First-principles data

AuBe5-type ZrNi5 [#216]
functional: PBEsol+SOC
electronic density of states near the Fermi level (within about 0.2 eV): 1.219 states/eV per atom
largest atomic spin magnetic moment: 0.220 μ_B
magnitude of the largest atomic orbital magnetic moment: 0.041 μ_B

HfMoS3Te [#156], 1 GPa
functional: mBEEF
electronic density of states near the Fermi level (within about 0.2 eV): 0.573 states/eV per atom

ordered NiAl0.5Ga0.5 [#123]
functional: HSE06
electronic density of states near the Fermi level (within about 0.2 eV): 0.291 states/eV per atom
mean Fermi speed: 9.443 10⁵ m/s

Ti2WNi [Fm-3m]
functional: LDA (VWN)
electronic density of states near the Fermi level (within about 0.2 eV): 0.513 states/eV per atom
mean Fermi speed: 3.061 10⁵ m/s

CsAuF5 [#12]
functional: PBEsol
electronic density of states near the Fermi level (within about 0.2 eV): 0.059 states/eV per atom
Voigt–Reuss–Hill shear modulus: 9.35 GPa
Young's modulus (Voigt–Reuss–Hill average): 23.86 GPa
Poisson's ratio (Voigt–Reuss–Hill average): 0.276
polycrystalline longitudinal elastic wave velocity vl: 2.364 km s⁻¹
aggregate shear-wave velocity VS: 1.314 km s⁻¹

Ti5NbC3 [P31m]
functional: r²SCAN
electronic density of states near the Fermi level (within about 0.2 eV): 0.797 states/eV per atom

AuPt2Sn [#123]
functional: PBEsol
electronic density of states near the Fermi level (within about 0.2 eV): 0.499 states/eV per atom
mean Fermi speed: 5.120 10⁵ m/s

Mn3Pt [Pm-3m]
functional: MVS
electronic density of states near the Fermi level (within about 0.2 eV): 0.798 states/eV per atom
mean Fermi speed: 3.596 10⁵ m/s
spin polarization near EF: -20.84 %
largest atomic spin magnetic moment: 3.402 μ_B
measured: ordered moment = 3 μB (for Mn, give or take 0.3, at 77 K, by neutron diffraction, on a powder)